Calculated properties

Task: estimate the r2SCAN+U result for KGdCu2F8 (space group I422).
Answer: calculated Eg 3.71 eV

Q: What does HSE06 give for the rubidium rhodium bromide Rb3Rh2Br9 (space group P6_3/mmc)?
A: The calculated Eg is 2.52 eV.

Q: What does HSE06 give for Sr2InTaO6 (space group Fm-3m)?
A: The calculated Eg is 5.96 eV.
Experiment gives Sr2InTaO6 (P21/c) a band gap of 3.84 eV (powder, diffuse reflectance).

Q: What does HSE06 give for the barium zirconium vanadium oxide Ba3ZrV2O9 (space group C2)?
A: The calculated Eg is 2.54 eV.

Task: estimate the HSE06 result for the sodium calcium neptunium bromide NaCaNpBr6 (space group P-31c).
Answer: calculated Eg 3.71 eV

Task: estimate the GW (G0W0 from r2SCAN) result for Cd3Zn2TeSe4 (space group Imm2).
Answer: calculated Eg 1.54 eV

Task: estimate the HSE06 result for the sodium lead plutonium chloride Na2PbPuCl8 (space group P2/m).
Answer: calculated Eg 1.17 eV

Task: estimate the HSE06 result for the platinum scandium oxide PtSc6O12 (space group R-3).
Answer: calculated Eg 0.67 eV

Q: What does HSE06 give for CaWO4·2H2O (space group C2/c)?
A: The calculated Eg is 6.74 eV.

Task: estimate the HSE06 result for the rubidium scandium telluride RbSc5Te8 (space group C2/m).
Answer: calculated Eg 0.98 eV

Task: estimate the r2SCAN result for the zirconium aluminum silicide ZrAl2Si (space group I4/mmm).
Answer: calculated Eg 0.00 eV

Q: What does HSE06 give for ZnNiMnO4 (space group P4122)?
A: The calculated Eg is 2.48 eV.

Q: What does r2SCAN give for CaMgZnGa2 intermetallic (space group I-4m2)?
A: The calculated Eg is 0.00 eV.

Q: What does HSE06 give for the rubidium protactinium molybdenum oxide Rb2PaMoO6 (space group I4/mmm)?
A: The calculated Eg is 1.69 eV.

Q: What does HSE06 give for Cs2NaTiOF5 (space group I4mm)?
A: The calculated Eg is 5.94 eV.

Task: estimate the HSE06 result for In2SiF6 (space group P-3m1).
Answer: calculated Eg 4.82 eV

Q: What does HSE06 give for C2H10Cl2N2Pt (space group P4/mnc)?
A: The calculated Eg is 1.89 eV.

Task: estimate the r2SCAN result for Zr3Ni3Zn intermetallic (space group Cmcm).
Answer: calculated Eg 0.00 eV

Task: estimate the r2SCAN result for Na2YOsO6 (space group P21/c).
Answer: calculated Eg 0.00 eV

Task: estimate the HSE06 result for the cobalt manganese aluminum oxide CoMnAlO4 (space group P4_122).
Answer: calculated Eg 2.72 eV

Q: What does HSE06 give for the calcium tungsten molybdenum oxide Ca2WMoO6 (space group C2/m)?
A: The calculated Eg is 0.54 eV.

Task: estimate the HSE06 result for KSrAsO4 (space group P2_12_12_1).
Answer: calculated Eg 6.00 eV

Task: estimate the HSE06 result for SrAu4Ga2Sn (space group R-3m).
Answer: calculated Eg 0.00 eV

Q: What does HSE06 give for Gd2(CN2)NBr (space group Cmmm)?
A: The calculated Eg is 2.76 eV.

Task: estimate the HSE06 result for C5H9DyN2O8 (space group C222_1) (remark: 4f levels left out).
Answer: calculated Eg 6.36 eV

Task: estimate the HSE06 result for hexagonal Na3P (space group P6_3/mmc).
Answer: calculated Eg 1.10 eV

Q: What does r2SCAN give for NaIrF5 (space group C2/c)?
A: The calculated Eg is 0.76 eV.

Task: estimate the HSE06 result for YPSe (space group P2_1/m).
Answer: calculated Eg 0.00 eV

Q: What does HSE06 give for the francium tin phosphide FrSnP (space group P6_3mc)?
A: The calculated Eg is 0.76 eV.

Q: What does HSE06 give for the lithium silver fluoride LiAgF4 (space group C2/c)?
A: The calculated Eg is 3.40 eV.

Q: What does r2SCAN+U give for Pu(OH)2Cl (space group P2_1/m)?
A: The calculated Eg is 1.73 eV.

Task: estimate the HSE06 result for the potassium protactinium uranium selenide K4PaU3Se8 (space group R-3m).
Answer: calculated Eg 0.00 eV